DFT results

At the r2SCAN level, NiMn4Fe3O8 (space group R-3m) shows a volume of 10.1 Å^3/atom.

According to r2SCAN+U, ZrFeF$_{6}$ (space group P$\bar{1}$) has a volume of 15.6 Å^3/atom.

At the r2SCAN level, AlLiSi (space group P6$_{3}$mc) shows a volume of 16.9 Å^3/atom. In the lab, AlLiSi (F-43m) shows a volume of 17.38 Å³/atom (diffraction).

At the HSE06 level, FeRb$_{2}$O$_{3}$ (space group C2/c) shows an E$_{g}$^HSE06 of 2.17 eV.